Computed values

Formula	Symmetry	Case	Functional	Remark	Calculated energy band gap [eV]	measured
BaIn2	Fd-3m, #227	-	HISS	-	0.00	-
ZrSiC2	Cm, #8	-	r2SCAN	-	0.49	-
strontium peroxide	C2/c, #15	-2.25% biaxial strain parallel to (001)	DD-RSH-CAM	-	7.28	-
Sc4Se4TeS	C2/m, #12	-	DD-RSH-CAM	-	1.61	-
BaLaSi2	Cmcm, #63	-	HSE06	-	0.00	-
cinnabar (HgS)	P3221	+1.5% shear strain between [0001] and [1-100]	HSE06+D3	-	2.57	unstrained HgS (P3221): band gap 2.0 eV
HfTi2S3Se3	P3m1, #156	-	EV93	doubtful: the gap is so narrow that the bands may be crossed or inverted	0.10	-
K3TaO8	I-42m	on the lattice of Rb3TaO8	PBE0@PBE	-	6.20	-
Ga2Al2In3P7	Imm2, #44	-	HSE06	-	2.24	-
SnHgSeTe	Pmc21, #26	-	HSE06	-	0.00	-
ordered MgS0.5Te0.5	I-42d, #122	-	evGW0@r2SCAN	-	4.26	-
WAlO4	Cmmm, #65	-4.5% strain along the [001] axis, no transverse cell relaxation	r2SCAN+SOC	-	0.00	-